Computed values

PBEsol gives rhombohedral lithium hexachloroniobate (R-3, No. 148) (-1.6% uniaxial strain along [0001]) a hole mass (harmonic mean over directions) of 0.992 m_e, an energy relative to the unstrained cell of 0.948 meV/atom and a uniaxial stress, positive in tension of -0.579 GPa.

MACE-MPA-0 (machine-learned potential) predicts that Ag2FeNi3O8 (R-3m) has a volume of 11.5 Å³/atom.

PBE gives InGaSbAs3 (P3m1) a volume of 28.7 Å³/atom.

LDA gives monoclinic CuInCl<sub>4</sub> (P2/m, No. 10) (at 4 GPa) a volume of 19.1 Å³/atom.

PBE+D3(BJ) gives trigonal tellurium a lowest optical phonon at the zone centre (negative if imaginary) of 81.02 cm⁻¹.

PBE predicts that hexagonal potassium phosphide (P6<sub>3</sub>/mmc, No. 194) has a shear modulus (Hill average) of 6.06 GPa, a Young's modulus (Hill average) of 15.91 GPa, an elastic constant C11 of 23.18 GPa, an elastic constant C12 of 14.03 GPa and an elastic constant C13 of 5.08 GPa.

PET-MAD-S 1.6 (machine-learned potential) gives a 2D slab of Pb<sub>3</sub>GeSSe<sub>2</sub>Te (+0.75% uniaxial strain along a shortest lattice vector) an energy relative to the unstrained cell of 0.135 meV/atom and a uniaxial stress, positive in tension of 0.143 N/m.

rev-vdW-DF2 gives orthorhombic Mo<sub>2</sub>Se<sub>3</sub>Te (Imm2, No. 44) (+3% biaxial strain in the (010) plane) a volume of 22.7 Å³/atom.

PET-OMat-S (machine-learned potential) gives orthorhombic Mn<sub>2</sub>PtNi<sub>5</sub> (Pmmm, No. 47) (-1% uniaxial strain along [100]) a volume of 11.9 Å³/atom.

GFN1-xTB (tight binding) predicts that monoclinic In<sub>6</sub>GaAlN<sub>8</sub> (Pm, No. 6) (remark: without LO-TO splitting) has a top optical phonon of 493 cm-1.

PBEsol predicts that trigonal ScInAlN<sub>3</sub> (P3m1, No. 156) has a mean electron mass of 0.60 m_e.

r2SCAN predicts that half-Heusler HfCoBi (F-43m) has a volume of 19.3 Å³/atom.

r²SCAN+D3(BJ) predicts that hexagonal SrAu<sub>5</sub> (P6/mmm, No. 191) (remark: doubtful) has a density of states within about 0.2 eV of the Fermi level of 0.324 states/eV per atom.

PBEsol gives trigonal Ga<sub>5</sub>AlAs<sub>5</sub>Sb (P3m1, No. 156) a volume of 23.7 Å³/atom.

SevenNet-0 (machine-learned potential) gives monoclinic NaLiIr<sub>2</sub>O<sub>4</sub> (P2/m, No. 10) (+2.4% biaxial strain in the (010) plane) a volume of 11.2 Å³/atom.

PBEsol gives cubic LiAg<sub>2</sub>As (Fm-3m, No. 225) a density of 7.585 g/cm³, a mean distance to the nearest neighbour of 2.766 Å, a lattice constant a of 6.388 Å and a mean distance from the As site to its 8 nearest neighbours of 2.766 Å.

PBEsol gives Hf2ZrO6 (P-3m1) (at 10 GPa) a theoretical band gap of 3.58 eV.

PBEsol gives orthorhombic SnPbZrNbO<sub>6</sub> (Imm2, No. 44) (-1.5% uniaxial strain along [100]) a density of states within about 0.2 eV of the Fermi level of 0.260 states/eV per atom, an energy relative to the unstrained cell of 0.909 meV/atom and a uniaxial stress, positive in tension of -1.073 GPa.

PBE gives hexagonal LiBaAs (P-6m2, No. 187) (+1.2% biaxial strain in the (0001) plane) a strain normal to the (0001) plane of -0.357 %.

PBE gives orthorhombic ZrTiSi<sub>4</sub> (F222, No. 22) a longest distance from Ti to its first shell of neighbours of 3.303 Å.

MS2 gives monoclinic Au<sub>4</sub>N<sub>3</sub>Br<sub>2</sub>Cl (C2, No. 5) (+3% uniaxial strain along [100]) (remark: doubtful) a density of states within about 0.2 eV of the Fermi level of 0.168 states/eV per atom.

HSE06 gives Li2NiMn3O8 (R-3m) (+0.5% biaxial strain in the (0001) plane) (remark: not the ground state) a net moment of 0.79 μB/atom. In experiments on unstrained LiNi0.5Mn1.5O4 (alloy, spinel), the saturation moment per atom is 0.469 μB (4.2 K).

MACE-MPA-0 (machine-learned potential) gives cubic niobium phosphide (Fm-3m, No. 225) an energy of formation of -0.59 eV/atom.

LDA gives hexagonal cadmium telluride (started as Cmc21) a bulk modulus of 46 GPa. When CdTe (zincblende, F-43m) is measured, the bulk modulus is 42 GPa (powder, high-pressure XRD).

PBEsol predicts that B2 AuMg (Pm-3m) (remark: doubtful) has a mean Fermi velocity of 13.05 10⁵ m/s.

r2SCAN predicts that HfMo3N4 (P2/m) (+4.5% shear strain between [001] and [010]) has a density of states within about 0.2 eV of the Fermi level of 0.418 states/eV per atom, an energy relative to the unstrained cell of 15.90 meV/atom and a shear stress of 10.82 GPa.

GLLB-SC predicts that rhombohedral H<sub>2</sub>ZrTeO<sub>6</sub> (R-3, No. 148) (at 4 GPa) (remark: doubtful) has a hole mass (harmonic mean over directions) of 1.399 m_e.

PBEsol predicts that cubic BaSnO3 (Pm-3m) has a shear modulus (Hill average) of 98.40 GPa, a Young's modulus (Hill average) of 242.9 GPa, an elastic constant C11 of 285.5 GPa, an elastic constant C12 of 85.63 GPa and an elastic constant C44 of 97.39 GPa. Experiment gives BaSnO3 (Pm-3m) a shear modulus of 99.9 GPa (polycrystal, 95% dense, ultrasonic pulse-echo) and a Young's modulus of 244 GPa (ceramic, 298 K, 95% dense).

MACE-MPA-0 (machine-learned potential) gives monoclinic ScInN<sub>2</sub> (C2/m, No. 12) (+1.5% biaxial strain in the (001) plane) an energy relative to the unstrained cell of 6.216 meV/atom and a mean in-plane stress, positive in tension of 5.284 GPa.

PBE gives tetragonal Cr<sub>2</sub>Fe<sub>2</sub>C (P4/mmm, No. 123) (remark: doubtful) a density of states within about 0.2 eV of the Fermi level of 0.884 states/eV per atom.

LAK gives rhombohedral InAlB<sub>2</sub>As<sub>4</sub> (R3m, No. 160) a theoretical band gap of 0.00 eV.

r²SCAN+D4 predicts that tetragonal K<sub>2</sub>IBr (P4/mmm, No. 123) has an elastic constant C33 of 41.35 GPa and an elastic constant C44 of 4.48 GPa.